First-principles data

Stillinger-Weber (force field) run on cubic CdSe (F-43m, #216), -3% uniaxial strain along [111] finished: volume = 27.2 Å³ per atom; vs measured: unstrained CdSe (P63mc): volume 28.05 Å³/atom (diffraction)
PET-OMat-S (machine-learned potential) run on YMn2GeSi (I4mm) finished: volume = 16.2 Å³ per atom
PET-OMAD-S (machine-learned potential) run on beta-TaNO (P21/c, #14) finished: volume = 10.6 Å³ per atom; vs measured: volume 10.76 Å³/atom (diffraction)
OFR2 run on monoclinic KCuC2 (C2/m, #12) finished: volume = 21.6 Å³ per atom; vs measured: KCuC2 (P42/mmc): volume 22.92 Å³/atom (diffraction)
vdW-DF2 run on trigonal NiCu2 (P-3m1, #164), +2.25% uniaxial strain along [11-20] finished: volume = 12.6 Å³ per atom
PET-OMAD-S (machine-learned potential) run on orthorhombic Mg2Ga2PN (Imma, #74) finished: volume = 16.3 Å³ per atom
MACE-MPA-0 (machine-learned potential) run on orthorhombic LiAgO (Cmmm, #65) finished: volume = 12.7 Å³ per atom
TM run on trigonal Co2Al2Ge (P-3m1, #164) finished: volume = 13.1 Å³ per atom
r2SCAN+rVV10 run on CaNi3ZnAl (P2/m), -1.5% uniaxial strain along [100] finished: volume = 14.5 Å³ per atom
PET-OMat-S (machine-learned potential) run on monoclinic Ba2CaMgN8 (C2, #5) finished: volume = 16.6 Å³ per atom
HSE06+D3(BJ) run on rhombohedral CO2 (R-3c, #167), at 1 GPa finished: volume = 13.7 Å³ per atom; vs measured: CO2 (Pa-3) at ambient pressure: volume 14.82 Å³/atom (150 K, diffraction)
r2SCAN meta-GGA run on rhombohedral Cd5SSe3Te (R3m, #160), -1.2% uniaxial strain along [11-20] finished: volume = 29.2 Å³ per atom
HISS run on MgIn3 (I4/mmm) finished: volume = 24.4 Å³ per atom
DFT (PBEsol) run on trigonal Cs2TeO3 (P321, #150) finished: volume = 25.9 Å³ per atom
PET-MAD-S 1.6 (machine-learned potential) run on monoclinic BaCaH2O2At2 (Cm, #8) finished: volume = 26.1 Å³ per atom
BEEF-vdW run on tetragonal NbAu6Ga (P4/mmm, #123) finished: volume = 18.5 Å³ per atom